r2SCAN gives tetragonal NiPd₃ in P4/mmm a density of 11.24 g/cm3, an energy relative to competing phases of -4 meV/atom, a cohesive energy per atom of 4.26 eV atom⁻¹ and an electronic DOS g(EF) of 0.75 per eV per atom.
r2SCAN predicts that orthorhombic NbAs (niobium arsenide) in Pmmn has a volume of 17.4 Å3/atom. Experimentally, NbAs (I41md) has a volume of 17.39 Å³/atom (diffraction).
HSE06 gives Ca2NdN2Cl in P-3m1 (remark: 4f levels left out) a calculated energy gap of 2.14 eV.
r2SCAN gives orthorhombic WMo₂Ni₃Pd₃ in Ama2 a ΔHf of -0.01 eV atom⁻¹.
HSE06 predicts that trigonal Sr₂CaO₃ in P3̄m1 has a calculated direct band gap of 5.05 eV and a calculated SOC-corrected band gap of 4.83 eV.
r2SCAN predicts that the (101) face of tetragonal NiIrSi₄ in P4/mmm (slab: large) has a meta-GGA (r2SCAN) adsorption energy for *H of -0.13 eV.
r2SCAN+rVV10 gives cubic PtHgCd₂ in Fm3̄m a magnetic moment of 0.00 μ_B/atom.
r2SCAN+rVV10 gives tetragonal Y₂ON in I4₁/amd a ΔHf of -2.66 eV atom⁻¹.
r2SCAN gives the (100) face of tetragonal Ta₆Ni₁₆Ge₃As₄ in I4/mmm (spin polarisation off) a specific surface energy of 1.90 J m-2.
r2SCAN+rVV10 gives RuOsP4 in P2/m a ΔHf of -0.66 eV atom⁻¹.
r2SCAN+rVV10 gives tetragonal Cu₉Mg₂GaSn₄Te₁₆ in P4̄ a calculated energy gap of 0.11 eV.
r2SCAN gives triclinic Na₃SbO in P1 a compression modulus of 24 GPa.